Simulation summary

| Compound | Space group | Case | Method | Remark | Result | experiment |
|---|---|---|---|---|---|---|
| RaAg2GeS4 | I-42m | - | an optimally tuned hybrid (PBE-based) | - | tuned short-range exact-exchange admixture 28.8 %; quadratic spread of the Wannier function used to tune the functional 2.51 Å² | - |
| Ba3Ga4O9 | P-1 | - | an estimate of Ce³⁺'s light (r²SCAN+U ΔSCF and a learned potential's force constants, scaled to measurement) | - | estimated Eem (Ce³⁺, 5d→4f) 2.81 eV | - |
| Tl2S3 | C2/c | - | r2SCAN | - | net magnetic moment μ 0.00 μB per atom | - |
| SrHgCd2 | Cmcm | chlorine at an interstitial site (Cl_i) | r2SCAN | - | binding energy (BE) of one additional Cl atom 1.73 eV; volume change on inserting one Cl atom 32.9 Å³; change in total magnetic moment of the cell on adding one Cl atom 0.00 Bohr magnetons | - |
| NaTaO3 (sodium tantalate) | C2/m | - | r²SCAN+rVV10 | - | enthalpy of formation -2.87 eV/atom | NaTaO3 (orthorhombic perovskite, Pnma): formation enthalpy -1378 kJ/mol (powder, 298 K, oxide melt solution calorimetry with thermochemical cycle) |
| Ba2CaMoO6 | Fm-3m | (100)-oriented surface | DD-RSH-CAM, as a correction to r²SCAN | from the mean of two faces 1.0 eV apart; about 0.4 eV more on a face of like energy | DD-RSH-CAM ionization potential 6.52 eV; electron affinity χ calculated with DD-RSH-CAM 1.96 eV | - |
| HfZrO4 | P-1 | - | r²SCAN, of the electrons alone, at long wavelengths | - | n_max − n_min 0.090; index of refraction (n) 2.168 | - |
| Ni16InTi7O32 | P-43m | - | HSE06 | the magnetic order is undecided | net magnetic moment μ 0.27 μB per atom | - |
| Sc5Pb3 | P63/mcm | (0001)-oriented surface | PBEsol | - | E_vac − EF 3.05 eV | - |
| BaSiN2 | Cmce | - | r2SCAN | - | calculated Eg (direct) 3.57 eV | band gap 4.1 eV (powder, diffuse reflectance) |
| Cd3SiO5 (tricadmium silicate) | P4/nmm | - | HSE06 | - | calculated Eg (direct) 2.55 eV | - |
| Ta4NbC4 | I4/m | (001)-oriented surface | r2SCAN | - | r2SCAN molecular adsorption energy of H2O -0.70 eV | - |